DFT results

compound, space group, system, functional, remark, result, observed
CsAlS2, No. 15, -, PBEsol, -, mh* (harmonic average over directions) 1.823 m_0; Voigt–Reuss–Hill shear modulus 8.55 GPa; Hill-averaged Young's modulus 21.94 GPa; isotropic Poisson ratio (VRH) 0.284; polycrystalline longitudinal sound velocity 3.025 km/s, -
ScAuSnS3, No. 63, -, r2SCAN, -, mh* (harmonic average over directions) 0.359 m_0, -
PtPd3P, No. 12, under biaxial strain of -1% in the (001) plane, r2SCAN, -, mean atomic volume 15.0 Å³ per atom, -
Cd2Sn2SiO8, No. 12, at 2.5 gigapascals, PBEsol, -, me* 0.22 m_0, -
Ba3ZrTi2O9, No. 38, at 3 gigapascals, GW (G₀W₀@r2SCAN), -, calculated bandgap 3.59 eV, -
chalcopyrite silver aluminum diselenide, -, -, LDA, -, me* 0.12 m_0, -
Hg2Cd3Te5, No. 160, under biaxial strain of -1% in the (11-20) plane, BLYP+D3(BJ), -, E(ε) − E(0) 0.949 meV atom⁻¹; mean in-plane stress σ∥ (positive = tensile) -0.495 GPa, -
Cs4CdAs2, No. 166, -, BLYP+D3(BJ), -, K0 15 GPa, -
Rb3Ag3As2, No. 166, -, PET-OMat-S (machine-learned potential), -, Voigt–Reuss–Hill shear modulus 6.44 GPa; Hill-averaged Young's modulus 17.32 GPa; c11 27.52 GPa; c12 8.74 GPa; c13 15.89 GPa; c33 37.11 GPa, -
KAg2AsO4, No. 23, -, r2SCAN, -, mean atomic volume 15.4 Å³ per atom, "KAg2AsO4 (I-42m): volume 15.42 Å³/atom (293 K, diffraction)"
SnS, P21/m, -1.5% biaxial strain in the (010) plane, r2SCAN, -, mean atomic volume 24.6 Å³ per atom, unstrained SnS (Pnma): volume 24.31 Å³/atom (diffraction)
Mg2AlSi2, No. 71, uniaxial [010] strain of +1.6%, optB88-vdW, -, density of states N(E) averaged over approximately EF ± 0.2 eV 0.365 states/eV per atom, -
Na2YAsO4, P2/m, -, PBEsol, -, enthalpy of formation -2.06 eV/atom, -
CaLaInSn, No. 38, -, HSE06, -, calculated bandgap 0.00 eV, -
Sr4Bi2S, No. 139, -, r2SCAN, without LO-TO splitting, highest phonon wavenumber at q = 0 (without LO–TO splitting) 331 cm^-1, -
CsNaMgPb, No. 40, uniaxial [001] strain of -0.75%, r2SCAN, "doubtful: the average over energy may be far from the value at the Fermi level itself, and can even change the other way", density of states N(E) averaged over approximately EF ± 0.2 eV 0.281 states/eV per atom, -